crystal; symmetry; case; theory; remark; result; observed
Ga3SbN2; No. 36; -; r2SCAN meta-GGA; -; average volume per atom 16 Å^3/atom; -
Ag2CdGeS4; I-4; +1.5% biaxial strain in the (001) plane; HSE06 hybrid DFT; -; "a-axis length 5.907 angstrom; unit cell dimension c 10.78 angstrom; crystallographic density D_x 4.670 g/cm^3; average nearest-neighbor distance 2.363 angstrom; minimum first-shell coordination distance d_min of Ag 2.561 angstrom; longest center-to-vertex distance in the Ag coordination polyhedron 2.636 angstrom"; unstrained Ag2CdGeS4 (orthorhombic, Pmn2_1, Pmn21): density 4.8334 g/cm³ (X-ray density)
Rb2NaP; P63/mmc; +0.75% biaxial strain in the (0001) plane; DFT-LDA; -; average volume per atom 31 Å^3/atom; -
Se5S3; P1; at 8 GPa; DFT-LDA; -; average volume per atom 20 Å^3/atom; -
In4GeBi2S; No. 121; -; r2SCAN meta-GGA; -; "crystallographic density D_x 6.176 g/cm^3; average nearest-neighbor distance 2.723 angstrom; a-axis length 6.396 angstrom; unit cell dimension c 12.91 angstrom; average distance from the Bi site to its 4 nearest neighbors 2.876 angstrom"; -
Nb5Mo3C4; No. 8; -; r2SCAN meta-GGA; -; formation energy from the elements -0.5 eV atom⁻¹; -
SiGe3C6; Cm; -; vdW-DF3-opt2; doubtful: it includes the strain energy of another functional's geometry; formation energy from the elements 0.8 eV atom⁻¹; -
L10 NiFe; No. 123; +1.5% uniaxial strain parallel to [100]; MACE-MPA-0 (machine-learned potential); -; average volume per atom 11 Å^3/atom; unstrained NiFe (P4/mmm): volume 11.49 Å³/atom (diffraction)